| Compound | Space group | Case | Method | Remark | Result | experiment |
|---|---|---|---|---|---|---|
| Y₂OTe₂ | P6̄m2 | +2% [0001] uniaxial strain | HSE | - | calculated smallest direct gap 1.351 eV | - |
| ordered W₀.₅Mo₀.₅S₀.₅Se₁.₅ | Cm | under biaxial strain of -2.4% in the (100) plane | PBE+D3(BJ) | - | volume 18.5 Å³/atom | - |
| ordered In₀.₅Ga₀.₅As₀.₅Sb₀.₅ | R3m | +3.6% biaxial (0001) strain at constant perpendicular cell length | PBE+D3(BJ) | - | density of states within about 0.2 eV of the Fermi level 0.113 states/eV per atom; energy relative to the unstrained cell 23.69 meV/atom; mean in-plane stress, positive in tension 3.401 GPa | - |
| Nb2SSe3 | P3m1 | - | r²SCAN | doubtful: it includes the strain energy of another functional's geometry | energy of formation -0.99 eV/atom | - |
| B₂Te₃ | R3̄c | - | r2SCAN+rVV10 | - | hole mass (harmonic mean over directions) 0.345 m_e | - |
| tetragonal CaWO₄ | - | under biaxial strain of -2% in the (001) plane | PET-OMat-S (machine-learned potential) | - | volume 13.2 Å³/atom | unstrained CaWO4 (I41/a): volume = 13.02 Å³/atom (298 K, diffraction) |
| AlBNP | P6̄m2 | -1.5% [112̄0] uniaxial strain | PBE+D3(BJ) | - | lattice constant a 3.158 Å; lattice constant c 6.499 Å; density 2.474 g/cm³; mean distance to the nearest neighbour 1.811 Å; shortest distance from P to its first shell of neighbours 1.810 Å; longest distance from P to its first shell of neighbours 1.822 Å | - |
| ZrMoN₂ | P6̄m2 | - | GGA-PBEsol | - | volume 10.8 Å³/atom | - |
| InAg3O2 | Cmme | - | GGA-PBE | - | density of states within about 0.4 eV of the Fermi level 0.130 states/eV per atom | - |
| GeSn2N4 | P21/m | +3.6% shear strain between [100] and [010] | r2SCANh | - | calculated band gap 1.72 eV | - |
| cubic GeTe | - | - | GGA-PBEsol | - | volume 25.7 Å³/atom | volume = 27.16 Å³/atom (diffraction) |
| ordered SrZr₀.₅Ti₀.₅O₃ | P4/mbm | - | RPBE+U | doubtful | hole mass (harmonic mean over directions) 1.800 m_e | - |
| GeTiO₃ | R3̄ | under biaxial strain of -3% in the (0001) plane | HSEsol | - | calculated band gap 1.87 eV | - |
| FeCoPdCu | Pmmm | -1.5% biaxial strain in the (001) plane | GGA-PBE | - | net moment 1.22 μB/atom | - |
| CuAg₃Cl₄ | P4̄3m | - | PET-OMat-S (machine-learned potential) | - | lowest optical phonon at the zone centre (negative if imaginary) 17.83 cm⁻¹ | - |
| ordered Mg₀.₂₅Cd₀.₂₅Zn₀.₅O | Cm | - | GGA-PBEsol | - | volume 12.9 Å³/atom | - |